Calculated properties

r²SCAN run on MnIr2Ga4 (space group R-3m) finished: ΔH_f = -0.5 eV atom⁻¹
PBEsol+DMFT at 600 K, paramagnetic run on BiMnO3 (space group Pnma) finished: equal-time local moment from DMFT = 4.01 μ_B, long-time μ_loc (DMFT) = 3.89 μ_B, DMFT bandgap E_g in the PM phase = 0.0 eV; vs experimental value: BiMnO3 (monoclinic distorted perovskite, C2/c): band gap 0.9 eV (powder, soft X-ray emission and absorption)
r2SCAN+DMFT on the frontier bands at 600 K run on V2SiO5 (space group Fddd) finished: z component of the instantaneous local moment in frontier-band DMFT = 1.98 μ_B
r2SCAN+U run on CuCrO4 (space group Cmcm) finished: modulus of rigidity = 40 GPa, Young's modulus = 104 GPa
r²SCAN run on tau1-Fe3Al3Si2 finished: volume = 12 Å³/atom
r2SCAN+rVV10 run on PdSbO4 (space group I41md) finished: maximum on-site magnetic moment = 0.66 μ_B, J_s = 0.17 T, abs(P(E_F)) = 99 %, magnetic energy difference ΔE = E_other − E_FM (lowest-energy other order) = 13 meV per magnetic atom
PBEsol run on Ni7GaAs2 (space group I4/mmm) finished: magnetic moment per atom = 0.0 Bohr magnetons per atom
r²SCAN run on Co2MnSi (space group Imm2) finished: magnetic moment per atom = 1.5 Bohr magnetons per atom; vs experimental value: Co2MnSi (Fm-3m): saturation moment per atom 1.27 μB (ground state)
G0W0 with spin-orbit coupling run on SrCa(O2)2 (space group C2) finished: calculated electronic band gap = 6.3 eV
r²SCAN run on HoVB4 (space group Pbam) finished: B_0 = 219 GPa
PBEsol+DMFT at 600 K with a fixed double counting, paramagnetic run on Mg2Ti5C3 (space group R-3m), double counting: fixed, bands: pbesol, kelvin: 600 finished: DMFT bandgap E_g in the PM phase = 0.0 eV, DMFT mass enhancement = 1.13, Sommerfeld parameter γ per f.u. in dynamical mean-field theory (DMFT) = 14.0 mJ/(mol K²), DMFT long-time local moment along one axis in the paramagnetic state, maximum over sites = 0.12 μ_B, largest instantaneous local magnetic moment along one axis from DMFT = 1.59 μ_B
LDA against the same mixture relaxed again run on Ag6ZnAl (space group P-6m2), compare: mixture finished: formation energy with respect to competing phases (LDA) = 23 meV atom⁻¹
r²SCAN run on Nb6Sn5 (space group Immm), (100) surface finished: WF = 4.0 eV
r²SCAN run on AgCuZnSnTe4 (space group I-4) finished: ΔH_f = -0.3 eV atom⁻¹
the RPA on the spins' coupling (on r2SCAN+U's orbitals) run on CoSb2O3Br2 (space group P-1) (remark: too small to rank the orders) finished: E_AFM − E_FM (RPA) = -3 meV per magnetic atom
r²SCAN run on Sr2Ni3Si2 (space group Pmma) finished: B_0 = 76 GPa
AFQMC on cohesion (against r2SCAN) run on ZnBeGe2N4 (space group I-42m) finished: cohesive energy correction ΔE_coh from AFQMC = 0.04 eV atom⁻¹
the RPA on the volume (on r2SCAN's orbitals) run on forsterite (Mg2SiO4) finished: RPA equilibrium volume = 10.32 Å³/atom; vs experimental value: volume 10.34 Å³/atom (diffraction)
r2SCAN+rVV10 run on antiperovskite Ca3SnO (space group Pm-3m) finished: B_0 = 62 GPa
r2SCAN+rVV10 run on Cd3BeTe4 (space group P-43m) finished: magnetic moment per atom = 0.0 Bohr magnetons per atom
r²SCAN run on Mg2Ni7 (space group C2/m), (021) surface finished: WF = 4.3 eV
r²SCAN run on Ta2O5 (space group Pnma) finished: volume = 18 Å³/atom; vs experimental value: Ta2O5 (Pmmm): volume 12.73 Å³/atom (diffraction)
PBEsol+DMFT at 600 K with a fixed double counting, paramagnetic run on CoGeAs (space group P21/c) finished: DMFT bandgap E_g in the PM phase = 0.0 eV, DMFT mass enhancement = 1.42, Sommerfeld parameter γ per f.u. in dynamical mean-field theory (DMFT) = 5.3 mJ/(mol K²), equal-time local moment from DMFT = 1.375 μ_B, long-time μ_loc (DMFT) = 0.19 μ_B
r2SCAN+U run on LiCrVO4 (space group Imma) finished: modulus of rigidity = 68 GPa, Young's modulus = 174 GPa